Calculated properties

Cu3Au-type TiPt₃; PBEsol, at 300 K with vibrations; V(300 K) from PBEsol including phonons: 14.95 Å³/atom; vs experiment: volume = 14.80 Å³/atom (diffraction)
orthorhombic lead dysprosium tantalum oxide Pb₂DyTaO₆ [Imm2]; DFT (r2SCAN) (remark: 4f moments left out); net magnetic moment μ: 0.00 μB/atom
cubic IrHg₄ intermetallic [Im3̄m]; DFT (r2SCAN); cell volume per atom: 24.7 Å³/atom
orthorhombic potassium tungsten selenide K₂WSe₄ [Pnma]; hybrid DFT (HSE06); cell volume per atom: 33.1 Å³/atom
cubic Hf₆RuBe₂₂ intermetallic [Fm3̄m]; DFT (r2SCAN); net magnetic moment μ: 0.00 μB/atom
wurtzite NH₄F; r2SCAN+D3; crystallographic density Dx: 1.02 g/cm³; E_compound − E_competing phases: -25 meV atom⁻¹; vs experiment: density = 1.009 g/cm³ (solid, 298 K)
Li2IBr [I-42d]; DFT (r2SCAN); net magnetic moment μ: 0.00 μB/atom
rhombohedral lead vanadium oxide Pb₃V₂O₈ [R3̄m]; hybrid DFT (HSE06); calculated energy gap: 4.31 eV
LiTl2YF6 [Fm-3m]; hybrid DFT (HSE06); calculated energy gap: 5.49 eV
CuIn2 [P4/mmm]; phonons alone in r2SCAN, at 300 K; electron mean free path λ at 300 K (r2SCAN): 10.3 nm
monoclinic NaAu₃Ga₅ intermetallic [C2]; DFT (r2SCAN); net magnetic moment μ: 0.00 μB/atom
trigonal Ga(NH₃)H₃ [P3̄]; HSE06+D3; formation energy from the elements: -0.16 eV atom⁻¹